Computed values

We ran PBE on Al1 In1 N4 Sc2 (P3m1) and found that its computed smallest direct gap is 1.646 eV. We ran MACE-MPA-0 (machine-learned potential) on B20 CoSi (P2₁3) and found that its shear modulus (Hill average) is 132.3 GPa, its Young's modulus (Hill average) is 338.1 GPa, its elastic constant C11 is 420.9 GPa, its elastic constant C12 is 170.4 GPa and its elastic constant C44 is 137.2 GPa. In experiments on CoSi (P213), the C11 is 345.3 GPa (single crystal, 300 K), the C12 is 133.2 GPa (single crystal, 6.5 K, sound velocities) and the C44 is 115.9 GPa (single crystal, 300 K).